Sr₃Ag₂Ge₃ (space group Cmcm, orthorhombic) by DFT (r2SCAN) -> imaginary part of the dielectric constant due to interband transitions at 3 eV 10, imaginary part of the dielectric constant due to interband transitions at 5 eV 5.6
Y2Pd2Sn (space group P4/mbm) by DFT (r2SCAN) -> single-crystal elastic constant C11 142 GPa, single-crystal elastic constant C12 69.1 GPa, single-crystal elastic constant C13 80.1 GPa, single-crystal elastic constant C33 119 GPa, single-crystal elastic constant C44 37.0 GPa, single-crystal elastic constant C66 37.6 GPa
Li(O₂)₄ (space group P2/m, monoclinic) by r2SCAN+rVV10 -> shortest O–O bond length 1.20 Å, nearest-neighbour bond length d(Li–O) 2.06 Å
RbPbSb (space group Pnma, orthorhombic) by r2SCAN+rVV10 -> mean energy of the filled antimony 5s states measured from the valence band edge -8.88 eV, 5p orbital population per Sb atom (occupied states) 3.8, mean energy of the filled antimony 5p states measured from the valence band edge -2.12 eV
EuNi₂P₂ (space group I4/mmm, tetragonal) by DFT (r2SCAN) -> PDOS(EF) of europium 5d orbitals per eV per atom of Eu 0.31, PDOS(EF) of europium 4f orbitals per eV per atom of Eu 1.19, PDOS(EF) of nickel 3d orbitals per eV per atom of Ni 0.51, PDOS(EF) of phosphorus 3p orbitals per eV per atom of P 0.21
Rb₃Cu₂Cl₇ (space group Ccce, orthorhombic) by hybrid DFT (HSE06) -> calculated smallest direct gap 2.44 eV
Ca2Al3Si3O13 (space group P21/m) by DFT (r2SCAN) -> formation energy from the elements -3.13 eV/atom
Sc₄RhPd₅ (space group C2/m, monoclinic) by DFT (r2SCAN) -> EFG Vzz (Rh) -12.0 ×10²¹ V/m², electric field gradient asymmetry η at the rhodium nucleus 0.96
CaLa₂Rh₄Sb₃ (space group P-4m2, tetragonal) by DFT (r2SCAN) -> 5d orbital population per La atom (occupied states) 2.1, centre of gravity of the occupied La 5d states with respect to the Fermi energy -2.43 eV, 4f orbital population per La atom (occupied states) 0.2, centre of gravity of the occupied La 4f states with respect to the Fermi energy -1.75 eV, 4d orbital population per Rh atom (occupied states) 8.6, centre of gravity of the occupied Rh 4d states with respect to the Fermi energy -2.45 eV
CaMn₃O₅ (space group P2₁/m, monoclinic) by r2SCAN+U shifted to the HSE06 gap -> calculated E_onset − Eg 0.01 eV, direct absorption onset at α = 10 μm⁻¹ 0.66 eV, direct-transition absorption coefficient α(589 nm) 15 per μm, ideal solar cell efficiency for a 0.5 μm thick absorber with direct absorption only 20.2 %
Ba₂SrRuO₆ (space group Fm-3m, cubic) by DFT (r2SCAN) -> net spin moment 0.20 μB per atom
NbHSe2 (space group R3m) by hybrid DFT (HSE06) -> calculated bandgap 1.96 eV
Ca₂Rh₅GaP₂ (space group P4/mbm, tetragonal) by DFT (r2SCAN) -> PDOS(EF) of calcium 3d orbitals per eV per atom of Ca 0.072, PDOS(EF) of rhodium 4d orbitals per eV per atom of Rh 0.30, PDOS(EF) of gallium 4s orbitals per eV per atom of Ga 0.036, PDOS(EF) of gallium 4p orbitals per eV per atom of Ga 0.22, PDOS(EF) of phosphorus 3p orbitals per eV per atom of P 0.17
InNpCl₅ (space group C2/c, monoclinic) by hybrid DFT (HSE06) -> calculated smallest direct gap 2.50 eV
BaCoCl₄ (space group I4₁/amd, tetragonal) by r2SCAN+U+rVV10 -> AFM ordering temperature (TN) 4.9 K, T_ord (mean field) 7.6 K, Curie-Weiss temperature θCW -7.6 K, magnon bandwidth W 1.3 meV, maximum magnon velocity v_max 1.2 km s⁻¹, slowest magnon speed 0.67 km s⁻¹
Sr3ZnON2 (space group P4/mmm) by DFT (r2SCAN) -> effective mass of conduction electrons within the a–b plane 1.2 m0, electron effective mass along c 1.0 m0
ScIrCuAl (space group F-43m, cubic) by DFT (r2SCAN) -> nearest-neighbour bond length d(Ir–Al) 2.69 Å, nearest-neighbour bond length d(Sc–Cu) 2.69 Å
K₂HBr (space group Pnma, orthorhombic) by r2SCAN+rVV10 -> average Bader charge of K 0.81 e, average Bader charge of H -0.78 e, average Bader charge of Br -0.84 e
Y₆BiSb₃Te₂ (space group C2/m, monoclinic) by r2SCAN+rVV10 -> absorption cross section per unit volume of a small sphere in water from 400 to 700 nm 11 μm²/μm³, absorption cross section per unit volume of a small sphere in water from 700 to 1350 nm 11 μm²/μm³
CuAlGeSe₄ (space group I-4, tetragonal) by DFT (r2SCAN) -> effective mass of conduction electrons within the a–b plane 0.41 m0, electron effective mass along c 0.38 m0
Ta₂Cr₃B₄ (space group P2₁/c, monoclinic) by DFT (r2SCAN) -> resistivity × MFP, worst axis 17.1 ×10⁻¹⁶ Ω m²
Ag₇Sb (space group Fm-3m, cubic) by DFT (r2SCAN) -> EFG Vzz (Sb) 0.00 ×10²¹ V/m²
BeTe (space group F-43m) by DFT (r2SCAN) -> dE_g/dP -40.2 meV/GPa, calculated band gap volume deformation potential 2.39 eV, calculated direct-gap volume deformation potential aV 0.95 eV, bulk modulus 59.3 GPa; vs experiment: bulk modulus = 66.8 GPa (zinc blende (B3), powder, 300 K)
AlPNCl₅ (space group P-1, triclinic) by r2SCAN+rVV10 -> 3p orbital population per Cl atom (occupied states) 5.3, mean energy of the filled chlorine 3p states measured from the valence band edge -1.99 eV